Simulation summary

| Crystal | Space group | System | measured | Method | Remark | Result |
|---|---|---|---|---|---|---|
| WSeTe | - | ultrathin sheet, ε_biax = +1% in plane | - | PBE | - | hole conductivity effective mass (directional harmonic mean) 0.502 m0; E(ε) − E(0) 2.528 meV/atom; average in-plane stress (tensile positive) 1.163 N/m |
| trigonal Al2ScLaO6 | P-3m1 | (10-10)-plane biaxial strain: -0.5% | - | r2SCAN | - | hole conductivity effective mass (directional harmonic mean) 1.766 m0; E(ε) − E(0) 0.426 meV/atom; average in-plane stress (tensile positive) -1.159 GPa |
| MoNbS4 | - | ultrathin sheet | - | r2SCAN | - | electron work function 6.16 eV |
| monoclinic SiGeF8 | C2/m | - | - | PBE+D3 | doubtful: it relaxed to a cell whose proportions differ from the given one's by over 8% | mean atomic volume 12.9 Å^3/atom |
| trigonal CuNiRh | P3m1 | constrained to the CoNiCu lattice | - | r2SCAN | - | near-Fermi-level density of states (DOS, window half-width ≈ 0.2 eV) 0.752 states/eV per atom; average band velocity magnitude at EF 4.286 10⁵ m/s; DOS spin polarization near EF -37.77 %; largest atomic spin magnetic moment 0.713 Bohr magnetons |
| orthorhombic caesium lead bromide | - | uniaxially strained by +1% along [100] | unstrained CsPbBr3 (Pnma): hole mass 0.26 m_e (angle-resolved photoelectron spectroscopy) | r2SCAN | - | hole conductivity effective mass (directional harmonic mean) 1.587 m0; E(ε) − E(0) 0.111 meV/atom; applied uniaxial stress (σ > 0 for tension) 0.117 GPa |
| rhombohedral Al2PAs | R3m | - | - | GFN1-xTB (tight binding) | - | minimum optical phonon frequency ω_min at the Γ point (imaginary modes negative) 42.96 cm⁻¹ |
| trigonal Cr2ZrN3 | P-3m1 | - | - | PBEsol | - | calculated density 6.824 g/cm^3; mean NN distance 2.088 Å; lattice parameter a 3.065 Å; c-axis length 7.094 Å; average of the 6 shortest interatomic distances from the Cr site 2.083 Å |
| Sc2LuAlO6 | P-6m2 | at 16 GPa | - | HSE06 | - | calculated energy band gap 5.36 eV |
| hexagonal iron diselenide | P63/mmc | - | - | LDA | - | near-Fermi-level density of states (DOS, window half-width ≈ 0.2 eV) 0.634 states/eV per atom; DOS spin polarization near EF -5.84 %; largest atomic spin magnetic moment 1.749 Bohr magnetons |
| monoclinic Sn5MgO6 | Pm | - | - | LDA | - | electron effective mass m* 0.48 m0 |
| orthorhombic SnAg2BaS4 | I222 | (001)-plane biaxial strain: -0.5% | - | LDA | - | calculated direct band gap 0.834 eV |
| rhombohedral SnPbNi3 | R-3m | - | - | PBE | - | total magnetic moment per atom 0.00 Bohr magnetons per atom |
| β-TaRu | - | - | - | PBE | doubtful: the cell is unstable against strain in DFT | elastic constant C11 128.0 GPa; elastic constant C12 312.8 GPa; elastic constant C44 87.44 GPa |
| triclinic Zn3Co2O5 | P-1 | - | - | r2SCAN | - | largest atomic spin magnetic moment 2.640 Bohr magnetons |
| trigonal In3Ni2 | P-3m1 | - | volume 17.65 Å³/atom (diffraction) | PBE | - | mean atomic volume 18.3 Å^3/atom |